DFT results

A 2D form of Ge<sub>2</sub>SiP<sub>3</sub> (Cm) (2 layers) was studied in r2SCAN+rVV10, where its ionization energy equals 5.19 eV.
The (110) surface of zinc-blende GaP (F-43m) (17.5 Å film) was studied in HSE06@PBE, where its ionization energy equals 5.73 eV. When it is measured, the ionisation energy is 6.01 eV ((110) face).
The (100) surface of SnPbSeTe (P4/nmm) (4.4 Å film) was studied in r2SCAN, where its ionization energy equals 4.79 eV.
A 2D form of HfZrSeS<sub>2</sub>O<sub>3</sub> was studied in SCAN (remark: doubtful), where its ionization energy equals 5.60 eV.
Within r2SCAN, ordered Si<sub>0.5</sub>Sn<sub>0.5</sub>(11-20) surface (P3m1) (8.5 Å film, hydrogen-capped) is found to have an ionization energy of 4.75 eV.
A 2D form of BiSbTe<sub>3</sub> (R3m) (3 layers) was studied in r2SCAN+D3(BJ) (remark: doubtful), where its ionization energy equals 5.05 eV.
sphalerite ZnSe(110) surface (8.0 Å film) was studied in PBE0@PBE, where its ionization energy equals 6.78 eV. Experiment gives the (110) surface of ZnSe (F-43m) an ionisation energy of 6.82 eV ((110) face, photothreshold).
Within BLYP, ordered PbS<sub>0.8</sub>Se<sub>0.2</sub>(11-20) surface (R-3m) (6.4 Å film) is found to have an ionization energy of 4.06 eV.
A sheet of MnBi2Te4 was studied in r2SCAN, where its ionization energy equals 4.87 eV.
ordered Mg<sub>0.2</sub>Zn<sub>0.8</sub>S(11-20) surface (R3m) (7.8 Å film) was studied in PBE, where its ionization energy equals 6.17 eV.
Within HSE06@PBE, Na<sub>4</sub>ZrCO<sub>6</sub>(100) surface (C2) (14.0 Å film) is found to have an ionization energy of 5.71 eV.
Within SCAN, Ga<sub>3</sub>P<sub>2</sub>As(100) surface (I-4m2) (7.8 Å film) is found to have an ionization energy of 5.37 eV.
A slab cut parallel to the (11-20) plane of YAlO<sub>3</sub> (about 8 Å thick (on the ordered crystal's own axes), with S for the outermost O) was studied in BLYP, where its ionization energy equals 7.03 eV.
Within r2SCAN+D3(BJ), a 2D form of NbOI<sub>2</sub> (C2) (1 layer) is found to have an ionization energy of 5.53 eV.
Within r2SCAN+rVV10, a 2D form of ordered Sn<sub>0.5</sub>Ge<sub>0.5</sub>SSe (Pm) (2 layers) (remark: doubtful) is found to have an ionization energy of 5.96 eV.
Within LDA, a 2D form of Bi<sub>2</sub>Sb<sub>4</sub>Se<sub>6</sub>Te<sub>3</sub> (C2/m) (1 layer) is found to have an ionization energy of 5.52 eV.
A sheet of WMo2S4Te2 was studied in HSE06, where its ionization energy equals 5.57 eV.
A sheet of WSeS (C2/m) (3 layers) was studied in HSE06@PBE, where its ionization energy equals 5.12 eV.
Within PBE, ordered Mg<sub>0.5</sub>Zn<sub>0.5</sub>Se(10-10) surface (P6<sub>3</sub>mc) (7.2 Å film) is found to have an ionization energy of 5.93 eV.
Neutral antisite Se on the Te sublattice (Se<sub>Te</sub>) (next to 2 Bi and 4 Sb) in a sheet of BiSbSe<sub>2</sub>Te (20-atom cell) was studied in LDA, where its ionization energy equals 5.73 eV.
Within PBE, AlTaO<sub>4</sub>(010) surface (Pbcn) (11.3 Å film) is found to have an ionization energy of 6.98 eV.
B<sub>2</sub>NP(11-20) surface (R3m) (8.7 Å film) was studied in PBEsol, where its ionization energy equals 4.82 eV.
ordered Sc<sub>0.6</sub>In<sub>0.2</sub>Al<sub>0.2</sub>N(010) surface (Imm2) (9.0 Å film) was studied in vdW-DF, where its ionization energy equals 3.93 eV.
Te-I(0001) surface (11.9 Å film) was studied in PBEsol+D3, where its ionization energy equals 5.19 eV. In the lab, Te (P3121) shows an ionisation energy of 4.9 eV (photoemission threshold).
Within rSCAN, the (11-20) surface of CsLiS (P63/mmc) (8.5 Å film) is found to have an ionization energy of 3.85 eV.
Within r2SCAN, a slab cut parallel to the (001) plane of CaCl<sub>2</sub> (about 10 Å thick) is found to have an ionization energy of 7.10 eV.
ordered Sc<sub>0.5</sub>In<sub>0.5</sub>N(110) surface (P4/mmm) (4.6 Å film) was studied in PBE, where its ionization energy equals 3.78 eV.
Cd<sub>2</sub>PI(11-20) surface (P3m1) (6.5 Å film) was studied in PBE0@PBE, where its ionization energy equals 6.19 eV.
Within PBE, a neutral vacancy on the S sublattice (V<sub>S</sub>) (site 3 of 5) in a sheet of W<sub>2</sub>MoS<sub>5</sub>Se (27-atom cell) (remark: doubtful) is found to have an ionization energy of 5.65 eV.
A 2D form of ordered Sb<sub>2</sub>Se<sub>1.5</sub>Te<sub>1.5</sub> (P2/m) (1 layer) was studied in HSE03, where its ionization energy equals 5.21 eV.
A (001)-oriented surface of low cristobalite (SiO<sub>2</sub>) (8.8 Å film) was studied in PBEsol, where its ionization energy equals 8.15 eV. Experimentally, SiO2 (amorphous) has an ionisation energy of 9.4 eV.
Within MS2, zinc-blende HgTe(110) surface (11.5 Å film) is found to have an ionization energy of 4.95 eV. In the lab, HgTe (F-43m) shows an ionisation energy of 5.5 eV (photoelectric threshold).